Simulation summary

r2SCAN meta-GGA run on MgPdTe (space group F-43m) (remark: without LO-TO splitting) finished: highest zone-center phonon = 196 cm⁻¹
vdW-DF3-opt1 run on Hf3MoCN3 (space group Amm2, #38) (remark: doubtful: it includes the strain energy of another functional's geometry) finished: formation energy = -1.5 eV per atom
r2SCAN meta-GGA run on AgSc2AsSe2 (space group I-4m2), +1% uniaxial strain along [100] finished: lowest optical phonon at the zone centre (negative if imaginary) = 29.16 cm⁻¹, mean electronic relative permittivity = 6.878, long-wavelength refractive index (mean over directions) = 2.623
DFT (PBEsol) run on InB4NAs4 (space group R3m, #160), +2.4% biaxial strain in the (10-10) plane, other dimensions held finished: lowest optical phonon at the zone centre (negative if imaginary) = 64.78 cm⁻¹
r²SCAN+D3(BJ) run on HfZrSnS6 (space group R3, #146) (remark: without LO-TO splitting) finished: highest zone-center phonon = 332 cm⁻¹
DFT-LDA run on sphalerite (ZnS), +3% uniaxial strain along [110] finished: volume = 19 Å³ per atom; vs lab value: unstrained ZnS (F-43m): volume = 19.09 Å³/atom (diffraction)
r2SCAN meta-GGA run on YTlSSe (space group P-6m2, #187) finished: electron effective mass = 0.51 electron masses
HSE06 hybrid DFT run on Ti4Fe (space group I4/m, #87), at 12 GPa finished: lowest optical phonon at the zone centre (negative if imaginary) = 87.88 cm⁻¹
DFT (PBEsol) run on ordered In0.6Al0.4P0.6As0.4 (space group R3m, #160) finished: hole mass (harmonic mean over directions) = 0.168 m_e
DFT-LDA run on AgGaTe2 (space group I-42d, #122) (remark: doubtful: the gap is so narrow that the bands may be inverted) finished: electron effective mass = 0.03 electron masses
DFT (PBEsol) run on CuInS2 (space group R3m) finished: volume = 21 Å³ per atom; vs lab value: CuInS2 (I-42d): volume = 21.04 Å³/atom (diffraction)
r2SCAN meta-GGA run on Mg3V2O8 (space group Cmce), +1% biaxial strain in the (001) plane finished: longest distance from V to its first shell of neighbours = 1.794 Å, strain normal to the (001) plane = -0.694 %